## monoclinic Ge2N2O [#9]
DFT-PBEsol results
lattice parameter along the a axis: 9.888 Å
cell parameter along the b axis: 5.433 Å
cell length c: 5.935 Å
density ρ: 4.670 g/cm^3
average nearest-neighbor distance: 1.814 Å
lattice parameter β (conventional cell): 122.4 deg

## PdAuSn8 [C222], +1.6% biaxial strain in the (010) plane
DFT-PBEsol results
maximum first-shell bond length around tin: 3.051 Å
out-of-plane strain normal to (010): -1.463 %

## rhombohedral KLiNb2O6 [#155]
DFT-PBE results
CBM effective mass: 0.50 m_0

## hexagonal ThCu2 [#191]
PET-OMat-S (machine-learned potential) results
remark: without LO-TO splitting
highest-frequency Γ mode without LO–TO splitting: 193 1/cm

## zinc-blende InP [F-43m], -1% uniaxial strain along [111]
r²SCAN+rVV10 results
CBM effective mass: 0.08 m_0
experimental value: unstrained InP (zincblende, F-43m): electron mass = 0.077 m_e (300 K)

## AlPN2, sheet, +0.8% biaxial strain in its plane
DFT-PBE results
CBM effective mass: 0.29 m_0

## monoclinic YScGaN3 [#8]
DFT-PBEsol results
density ρ: 5.738 g/cm^3
average nearest-neighbor distance: 2.149 Å
lattice parameter along the a axis: 14.18 Å
cell parameter along the b axis: 3.225 Å
cell length c: 6.407 Å
lattice parameter β (conventional cell): 104.0 deg

## orthorhombic PtNiGe2 [#31], uniaxial strain ∥ [001]: +3%, transverse dimensions constant
DFT-PBE results
DOS at the Fermi level: 0.379 states/eV per atom
strain energy per atom: 6.808 meV atom⁻¹
longitudinal stress in uniaxial tension (+) or compression (−): 4.711 GPa

## triclinic In2Ga3AsN4 [#1], under uniaxial strain of +0.8% in the [001] direction
DFT-PBEsol results
strain energy per atom: 0.515 meV atom⁻¹
longitudinal stress in uniaxial tension (+) or compression (−): 1.393 GPa

## zinc-blende aluminum arsenide, +2.25% (001) biaxial strain, out-of-plane dimension fixed
DFT-PBEsol results
lowest optical-branch frequency at the BZ center (negative for an imaginary mode): 334.4 1/cm
average high-frequency dielectric constant: 9.918
experimental value: unstrained AlAs (F-43m): electronic permittivity = 8.16 (300 K)

## tetragonal CdFeO2 [#123], same cell size and shape as MgCdO2
RPBE results
net spin moment: 1.01 μB per atom

## Ti3Pt3Ge2Si [C222]
DFT-PBE results
CBM effective mass: 0.58 m_0

## monoclinic TaNbN2 [#5]
DFT (LDA) results
remark: doubtful
directionally averaged hole effective mass (harmonic mean): 0.222 m_0

## SnSSe, two-dimensional (2D) nanosheet
PBE0@PBE results
remark: doubtful
valence band maximum below the vacuum level: 7.06 eV

## TaHf2N3 [Cm]
DFT-r2SCAN results
mean atomic volume: 11.5 Å³/atom

## rhombohedral CuCrS2 (copper chromium disulfide) [#160], under biaxial strain of +1% in the (0001) plane
DFT-r2SCAN results
mean atomic volume: 16.6 Å³/atom
experimental value: unstrained CuCrS2 (R3m): volume = 16.20 Å³/atom (4 K, diffraction)